CdI2-type magnesium iodide, -1.2% biaxial strain parallel to (0001) / vdW-DF2 / V/N 36 Å3/atom; vs experiment: unstrained MgI2 (P-3m1): volume = 34.18 Å³/atom (150 K, diffraction)
In2Ga6Te3Se5 (space group P3m1), at 0.5 GPa / PBE+D3(BJ) / calculated VBM–CBM gap 0.3 eV
WMoO6 (space group P4/n), -1.2% biaxial strain parallel to (001) / PBEsol / calculated VBM–CBM gap 0.9 eV
Y2GeSiO7 (space group Cm) / PBEsol / conduction-band effective mass 0.47 m_0
SnPbSTe (space group R3m) / rev-vdW-DF2 / V/N 38 Å3/atom
Sn7GeO8 (space group Cm) / rev-vdW-DF2 / V/N 18 Å3/atom
Ga2BC2 (space group I4/mmm) / PBE / average DOS within approximately ±0.2 eV of the Fermi level 0.149 states/eV per atom
PtVGeSi (space group Pm) / PBE / V/N 15 Å3/atom
Ga2Se3 (space group Cc), on the lattice of Ga2S3 / LDA / average distance from each atom to its closest neighbor 2.321 Å / Se-site bond distance averaged over the first neighbor shell 2.358 Å
zinc-blende tantalum monocarbide / LDA+SOC / V/N 13 Å3/atom; vs experiment: TaC (Fm-3m): volume = 11.04 Å³/atom (diffraction)
PtRuNi2Si4 (space group Pm) / PBEsol / V/N 13 Å3/atom
PTO (PbTiO3) (space group R3m) / GW (G₀W₀@LDA) / calculated VBM–CBM gap 3.6 eV